DFT results

Nb2Se3S (space group #156) by r²SCAN+rVV10 -> ρ_calc 5.82 g/cm^3, energy relative to the most stable decomposition products 8 meV/atom, cohesive energy per atom 5.18 eV per atom, D(EF) 0.40 per eV per atom
RbZn4P3 (space group #123) by r²SCAN+rVV10 -> shear modulus 28 GPa, E-modulus 70 GPa
KCuCl2F (space group #140) by DFT (r2SCAN) -> computed bandgap energy 1.0 eV
TiNi2B2 (space group #139) by DFT (r2SCAN) -> magnetic moment 0.0 μB per atom
Mn4Ni3As4 (space group #215) by DFT (r2SCAN) -> volume 15 Å³ per atom
MgSnF6 (space group #225) by DFT (LDA) -> magnetic moment 0.0 μB per atom
K4EuSi2Te6 (space group #146) by DFT-PBE -> ΔEf -0.9 eV per atom
Li3VO4 (space group Pmn21) by r²SCAN+rVV10 -> volume 10 Å³ per atom [experiment: volume = 10.65 Å³/atom (diffraction)]
CrO2Cl2 (space group #4) by r²SCAN+rVV10 -> ρ_calc 2.51 g/cm^3, energy relative to the most stable decomposition products 94 meV/atom, cohesive energy per atom 3.75 eV per atom
Cs2CuTaS4 (space group #5) by r²SCAN+rVV10 -> magnetic moment 0.0 μB per atom
CrO2 (space group R-3m) by DFT (r2SCAN) -> ρ_calc 4.25 g/cm^3, cohesive energy per atom 5.02 eV per atom, D(EF) 0.565 per eV per atom [experiment: CrO2 (P42/mnm): cohesive energy = 5.16 eV per atom; CrO2 (rutile, P42/mnm): density = 4.89 g/cm³ (X-ray density)]
Fe3Co4NiGa2 (space group #166) by DFT-PBEsol -> largest atomic magnetic moment 2.73 Bohr magnetons, magnetisation μ0M 1.44 T, absolute DOS spin polarization at EF 43 %, min(E_non-FM) − EFM 32 meV per magnetic atom